Q: What does SevenNet-l3i5 (machine-learned potential) give for a C substitutional on N (C_N) (site 3 of 4) in GeSi2N4 in P2_1/m, monoclinic (1 in 16)?
A: The ΔE_sub is 3.1 eV.

Task: estimate the PW91 result for a (111) film of Co (about 8 Å thick).
Answer: N(E) within ~0.2 eV of E_F 0.758 states/eV per atom, spin polarization around the Fermi energy -60.46 % and max. atomic spin moment m_s 1.749 Bohr magnetons

Task: estimate the GGA-PBEsol result for a neutral O vacancy in a sheet of H2MnO2 (35-atom cell) (remark: not the ground state; doubtful).
Answer: ionization potential (IP) 2.0 eV

Task: estimate the LDA result for a neutral Sn vacancy (V_Sn) in SnSiGe2 in P3m1, trigonal (36-atom cell).
Answer: N(E) within ~0.4 eV of E_F 0.206 states/eV per atom

Q: What does LDA give for a neutral Sb vacancy (V_Sb) in SbSeBr in Pnma, orthorhombic (24-atom cell, from the pure elements) (remark: doubtful: it includes the strain energy of another functional's geometry)?
A: The E_f is 2.4 eV.

Q: What does r²SCAN give for a neutral C vacancy (V_C) (site 3 of 4) in TaNb2C3 in P2/m, monoclinic (24-atom cell)?
A: The mean outward relaxation of the nearest neighbours around the defect is 0.043 Å and the max. displacement of host atoms is 0.055 Å.

Task: estimate the GGA-PBE result for SiGe3 in P3m1, trigonal.
Answer: a-axis length 4.006 Å, length of lattice vector c 6.605 Å, density 4.449 g/cc, average nearest-neighbor distance 2.450 Å and minimum interatomic distance excluding H atoms 2.443 Å

In the lab, PbS (Fm-3m) shows an ionisation energy of 5 eV (photoemission threshold).
Q: What does r²SCAN give for a (001) slab of galena (PbS) in Fm-3m, cubic (14.8 Å film)?
A: The ionization potential (IP) is 4.4 eV.

Task: estimate the GGA-PBEsol result for dhcp Cu(0001) (18.7 Å film).
Answer: N(E) within ~0.2 eV of E_F 0.329 states/eV per atom

Q: What does HSE06@PBE give for chalcopyrite ZnGeP2(110) in I-42d, tetragonal (5.8 Å film)?
A: The ionization potential (IP) is 5.9 eV.

Q: What does r²SCAN give for GeSi4C in P3m1?
A: The a-axis length is 3.626 Å and the length of lattice vector c is 9.066 Å.

Task: estimate the GGA-PBEsol result for a neutral Ba vacancy (V_Ba) in cubic BaZrO3 in Pm-3m, cubic (40-atom cell, from the pure elements) (remark: doubtful: it includes the strain energy of another functional's geometry).
Answer: E_f 8.7 eV

Task: estimate the GGA-PBEsol result for a neutral Se vacancy (V_Se) in Na2SeO3 in P321, trigonal (36-atom cell, from the pure elements).
Answer: E_f 7.7 eV

Task: estimate the GGA-PBEsol result for C(111) in Fd-3m, cubic (12.3 Å film, hydrogen-capped).
Answer: E_surf with the bulk solid and H2 molecules as reference states -0.945 J/m^2

Q: What does AM05 give for LaPd2Sb2 in P4/nmm, tetragonal?
A: The N(E) within ~0.4 eV of E_F is 0.406 states/eV per atom.

Task: estimate the GGA-PBE result for a (101) film of MoCo (about 8 Å thick ({111} on the underlying cubic axes)).
Answer: N(E) within ~0.2 eV of E_F 1.270 states/eV per atom

As measured, undoped AgBiS2 (phase not stated) has a band gap of 0.9 eV (reflectivity).
Task: estimate the PBEsol+D3(BJ) result for neutral Bi on the Ag site (Bi_Ag) in AgBiS2 in R-3m, rhombohedral (28-atom cell).
Answer: calculated largest energy gap near the Fermi level 0.580 eV and calculated energy separation between the highest filled and lowest empty states 0.000 eV

Q: What does GGA-PBEsol give for BaAl4(100) in I4/mmm, tetragonal (6.8 Å film)?
A: The work function is 3.7 eV.

Measurements on CaS (Fm-3m) find a volume of 23.03 Å³/atom (diffraction).
Task: estimate the PW91 result for rock-salt CaS in Fm-3m, cubic.
Answer: cell volume per atom 23 Å³/atom

Q: What does LDA give for FeNiB2(010) in Pmn2_1, orthorhombic (5.1 Å film) (remark: doubtful)?
A: The N(E) within ~0.2 eV of E_F is 0.764 states/eV per atom.

Task: estimate the LDA result for a sheet of ZrSSe.
Answer: calculated largest energy gap near the Fermi level 0.709 eV and calculated energy separation between the highest filled and lowest empty states 0.709 eV

Q: What does RPBE give for MoIr(10-10) in R-3m, rhombohedral (6.3 Å film) (remark: doubtful: it includes the strain energy of another functional's geometry)?
A: The surface energy is 2.4 J/m^2.

Task: estimate the PET-MAD-S 1.6 (machine-learned potential) result for W2SiGe3(010) in Amm2, orthorhombic (7.0 Å film).
Answer: surface energy 1.7 J/m^2

Q: What does PET-OMat-S (machine-learned potential) give for a neutral S vacancy (next to 2 Mg and 4 Pb) in Mg2Pb2SSe3 in P1 (32-atom cell, from the pure elements)?
A: The E_f is 2.5 eV.

Task: estimate the PET-OMat-S (machine-learned potential) result for hexagonal LuSi2(11-20) (6.1 Å film).
Answer: surface energy 0.7 J/m^2

Task: estimate the r²SCAN result for a neutral Ge vacancy (V_Ge) (site 10 of 13) in Ge13Si in R3m, rhombohedral (42-atom cell).
Answer: mean outward relaxation of the nearest neighbours around the defect -0.337 Å and max. displacement of host atoms 0.365 Å

Measurements on NaNO2 (Imm2) find a formation enthalpy of -358.7 kJ/mol (298 K).
Q: What does r²SCAN give for NaNO2 in Imm2?
A: The formation energy is -1.0 eV/atom.

Q: What does GGA-PBEsol give for TiAl2 in Cmmm, orthorhombic?
A: The N(E) within ~0.2 eV of E_F is 0.451 states/eV per atom.

Task: estimate the r²SCAN result for a (11-20) film of InGaN2 (about 8 Å thick (on the ordered crystal's own axes), with Y for the outermost In).
Answer: electron affinity χ 2.1 eV

Task: estimate the PW91 result for the (100) surface of In6Al in C2/m (11.7 Å film) (remark: doubtful: it includes the strain energy of another functional's geometry).
Answer: surface energy 0.3 J/m^2

Task: estimate the GGA-PBE result for MgSn2O3(010) in P2_1/m, monoclinic (6.0 Å film).
Answer: electron affinity χ 3.1 eV

Q: What does GGA-PBE give for MnPtTe2(10-10) in P-3m1, trigonal (7.4 Å film)?
A: The average nearest-neighbor distance is 2.694 Å, the film thickness t from the outermost nuclear positions is 6.907 Å and the shortest interatomic distance d_min is 2.670 Å.